{"formula": "Mo2Te3S", "case": "sheet", "xc": "PBEsol", "remark": "doubtful", "ionization potential [eV]": 4.7}
{"formula": "NbTi3Si8", "sg": "#8", "xc": "LDA", "density of states within about 0.4 eV of the Fermi level [states/eV per atom]": 0.355}
{"formula": "L10 FeNi", "sg": "#123", "case": "initial space group P4/mmm", "xc": "LDA", "volume [Å³ per atom]": 10, "measured": "volume 11.49 Å³/atom (diffraction)"}
{"formula": "Ga3Al4As7", "sg": "#160", "xc": "r2SCAN", "mean electron mass [electron masses]": 0.09}
{"formula": "Zr3CN2", "sg": "#12", "case": "C2/m-ordered, unlike-pair fraction 50%", "xc": "LDA", "remark": "doubtful: it includes the strain energy of another functional's geometry", "energy of formation [eV per atom]": -1.8}
{"formula": "ZnCa4O5", "sg": "#87", "xc": "revPBE", "remark": "doubtful", "hole mass (harmonic mean over directions) [m_e]": 1.038}
{"formula": "CuPt-ordered InP0.5As0.5", "case": "under biaxial strain of -1.5% in the (10-10) plane", "xc": "r2SCAN", "computed smallest direct gap [eV]": 0.516}
{"formula": "ordered TiGe0.25Si1.75", "sg": "#5", "xc": "r2SCAN", "density of states within about 0.4 eV of the Fermi level [states/eV per atom]": 0.324}
{"formula": "ordered HfSn0.5Si0.5O4", "sg": "#119", "case": "uniaxial strain ∥ [110]: -1.2%", "xc": "PBE", "computed band gap [eV]": 3.4}
{"formula": "wurtzite AlAs", "sg": "P63mc", "xc": "GLLB-SC", "computed smallest direct gap [eV]": 3.122, "measured": "AlAs (zincblende, F-43m): smallest direct gap 3.02 eV (300 K, earlier measurement quoted from literature)"}
{"formula": "NbVCSi", "sg": "#160", "case": "under biaxial strain of -0.5% in the (0001) plane", "xc": "r2SCAN", "density of states within about 0.2 eV of the Fermi level [states/eV per atom]": 0.901, "mean Fermi velocity [10⁵ m/s]": 3.506}
{"formula": "NbLuO4", "sg": "#115", "xc": "LDA", "computed band gap [eV]": 1.4}
{"formula": "gamma-MoC", "xc": "BLYP", "density of states within about 0.2 eV of the Fermi level [states/eV per atom]": 0.235, "mean Fermi velocity [10⁵ m/s]": 5.320}
{"formula": "CoFe2Mn", "sg": "#156", "xc": "MEAM (force field)", "elastic constant C44 [GPa]": 42.73, "Poisson's ratio (Hill average)": 0.366, "longitudinal speed of sound in a polycrystal [km/s]": 5.522, "transverse speed of sound in a polycrystal [km/s]": 2.535, "elastic Debye temperature [K]": 374.9}
{"formula": "HfTi2NbN4", "sg": "P2/m", "case": "at 12 GPa", "xc": "PBEsol", "lattice constant a [Å]": 5.230, "lattice constant b [Å]": 3.017, "lattice constant c [Å]": 5.246, "density [g/cm³]": 8.997, "mean distance to the nearest neighbour [Å]": 2.117, "shortest distance from Ti to its first shell of neighbours [Å]": 2.095}
{"formula": "Al4PN3", "sg": "#215", "xc": "PET-OMAD-S (machine-learned potential)", "Vickers hardness (empirical estimate) [GPa]": 10.85, "longitudinal speed of sound in a polycrystal [km/s]": 9.241, "transverse speed of sound in a polycrystal [km/s]": 4.920, "elastic Debye temperature [K]": 702.3}